In experiments on unstrained Y2AlSi2 (Immm), the volume is 20.17 Å³/atom (diffraction). At the PET-OMAD-S (machine-learned potential) level, orthorhombic yttrium aluminum silicide Y2AlSi2 (space group Immm) (uniaxial strain ε = +4.5% along [010]) shows a volume of 20.3 Å³ per atom.
According to GW (G0W0@PBE), rhombohedral ordered Mg0.5Zn0.5SnO3 (space group R3) has a calculated band gap of 3.88 eV.
According to DFT-PBEsol, CrNbS4 (space group Cmmm) has a longest distance from Cr to its first shell of neighbours of 2.350 Å.
According to DFT (LDA), InSc3O6 (space group Cm) has a hole mass (harmonic mean over directions) of 3.299 m_e.
Measurements on SbBiSe2Te (R3m) find a highest zone-centre phonon of 186.6 cm⁻¹ (5 K, polarised Raman scattering). At the PBE+D3(BJ) level, SbBiSe2Te (space group R3m) (remark: without LO-TO splitting) shows a highest zone-center phonon of 177 cm⁻¹.
At the DFT-PBEsol level, monoclinic In6PAs5 (space group Cm) (-1.5% biaxial strain parallel to (100)) shows a volume of 27.3 Å³ per atom.
According to r²SCAN+rVV10, monoclinic niobium titanium oxide NbTi3O8 (space group P2/m) (remark: doubtful) has a density of states within about 0.4 eV of the Fermi level of 0.309 states/eV per atom.
According to DFT-PBE, trigonal ordered Mg0.5Zn0.5O (space group P3m1) (+0.8% biaxial strain parallel to (0001)) has a static dielectric constant of 8.0.